First-principles data

According to r2SCAN, the (112) surface plane of NiTh4N4 (P4/nmm, #129) (nonmagnetic calculation) has a work function of 2.42 eV.
According to r2SCAN, SrAl3B (Pmmm, #47) has a density of 3.04 g/cm³, an energy above competing phases of 26 meV/atom, a cohesive energy of 4.05 eV/atom and a states at Fermi level of 0.26 per eV per atom.
As measured, NbC (Fm-3m) has a bulk modulus of 281 GPa (powder, synchrotron X-ray diffraction in a diamond anvil cell to 38 GPa). According to r2SCAN, rock salt NbC has a bulk modulus of 313 GPa.
According to r2SCAN, La5PbGe2O (I4/mcm) has a density of 6.73 g/cm³, an energy above competing phases of -22 meV/atom, a cohesive energy of 5.11 eV/atom and a states at Fermi level of 0.61 per eV per atom.
According to r2SCAN+rVV10, SnIrS4 (C2/m, #12) has a formation energy of -0.48 eV per atom.
At the r2SCAN level, Ag4RuO5 (P-1, #2) shows a density of 7.08 g/cm³, an energy above competing phases of -4 meV/atom and a cohesive energy of 3.68 eV/atom.
At the r2SCAN level, Sr2CoSe4 (P4/nmm, #129) shows a largest atomic moment of 2.22 μB, a magnetisation of 0.00 T, a size of the spin polarisation at Fermi level of 0.00 % and a lead of parallel spins over the best other order of -237 meV per magnetic atom.
At the r2SCAN level, Ni6Pd8In (Fmmm) (remark: the magnetic order is undecided) shows a magnetic moment of 0.39 μB per atom.
According to r2SCAN+rVV10, Ga3Bi5 (P-3m1, #164) has a magnetic moment of 0.00 μB per atom.
At the the learned potential PET-MAD, at its own relaxed structure and not DFT's level, ZnTaN2 (Pna2_1, #33) shows a volume in a learned potential, at its own relaxed structure of 12.74 Å³ per atom, a formation energy in a learned potential, at its own relaxed structures of -0.664 eV per atom and an energy above rivals in a learned potential, at its own relaxed structures of 233 meV per atom.
At the vdW-DF-cx level, GeSbTe3 (R3m, #160) shows a magnetic moment of 0.00 μB per atom.
At the r2SCAN level, Co2NiCu6 (P-3m1) shows a formation energy of 0.04 eV per atom.
According to r2SCAN+rVV10, Co2Al2S5 (R3m, #160) has a formation energy of -0.91 eV per atom.
At the r2SCAN+rVV10 level, matlockite-type PrOCl shows a density of 5.66 g/cm³ and an energy above competing phases of -210 meV/atom.
At the r2SCAN+rVV10 level, YScTe3 (P2/c, #13) shows a volume of 32.3 Å³ per atom.
According to r2SCAN, Na2SnOsO6 (P2_1/c, #14) has a formation energy of -1.57 eV per atom.